Calculations on Na2MoO3(SeO3) (P213) with DFT-r2SCAN yield a band-gap shift per unit pressure of 33.5 meV/GPa, a computed dE_g/d ln V of -1.57 eV, a computed volume deformation potential of the minimum direct band gap of -1.43 eV and a bulk modulus −V(∂P/∂V) of 47.0 GPa. Calculations on Zr3PN (Cmcm) with DFT-r2SCAN yield an average volume per atom of 16.1 Å3/atom. Calculations on the niobium nickel selenide NbNiSe3 (P21/m) with r²SCAN+rVV10 yield an absorption cross section per unit volume of a small sphere in water from 400 to 700 nm of 16 μm²/μm³ and an absorption cross section per unit volume of a small sphere in water from 700 to 1350 nm of 6.9 μm²/μm³. With DFT-r2SCAN, we obtain for Sc2MgIr (P4/mmm) a 3d orbital population per Sc atom (occupied states) of 1.9, an EF-referenced center of mass of the occupied Sc 3d partial DOS of -2.22 eV, a 5d orbital population per Ir atom (occupied states) of 8.1 and an EF-referenced center of mass of the occupied Ir 5d partial DOS of -3.23 eV. With r²SCAN+rVV10, we obtain for C2H12N6O8S2Zn (I-42d) a 2p orbital population per N atom (occupied states) of 4.2, a N 2p-band center vs. VBM (occupied states) of -4.76 eV, a 1s orbital population per H atom (occupied states) of 0.5, a H 1s-band center vs. VBM (occupied states) of -7.23 eV, a 3p orbital population per S atom (occupied states) of 1.2 and a S 3p-band center vs. VBM (occupied states) of -6.19 eV. Calculations on Sr2HfO4 (I41/acd) with DFT-r2SCAN yield a hole effective mass in the ab plane of 7.4 m_0 and a mh* along c of 2.5 m_0. With DFT-r2SCAN, we obtain for the Fe-Mn-Sn compound Fe2MnSn (I4mm) a magnetic moment per atom of 0.00 μB/atom. Experimentally, Fe2MnSn (P63/mmc) has a saturation moment per atom of 1.468 μB (polycrystal, 10 K). With DFT-r2SCAN, we obtain for the La-Rh-Ga-Sn compound La2RhGa4Sn2 (I4/mmm) an imaginary dielectric function ε2 (interband only) at 0.5 eV of 32, an imaginary dielectric function ε2 (interband only) at 0.75 eV of 29, an imaginary dielectric function ε2 (interband only) at 1 eV of 40, an imaginary dielectric function ε2 (interband only) at 1.25 eV of 39, an imaginary dielectric function ε2 (interband only) at 1.5 eV of 29 and an imaginary dielectric function ε2 (interband only) at 2 eV of 23. Calculations on the Fe-Ir compound Fe3Ir5 (Cmmm) with DFT-r2SCAN yield a magnetic moment per atom of 0.00 μB/atom. Calculations on the sodium cerium thorium telluride Na2CeThTe4 (P2/m) with r²SCAN+rVV10 yield a mean Bader atomic volume of sodium of 10.0 Å^3, a mean Bader atomic volume of cerium of 23.2 Å^3, a mean Bader atomic volume of thorium of 25.2 Å^3 and a mean Bader atomic volume of tellurium of 48.2 Å^3. Calculations on the yttrium niobium platinum germanide Y2NbPt3Ge4 (P-4m2) with DFT-r2SCAN yield a magnetic moment per atom of 0.00 μB/atom. Calculations on the strontium platinum boride Sr3Pt7B2 (R-3m) with DFT-r2SCAN yield a ΔHf of -0.86 eV atom⁻¹.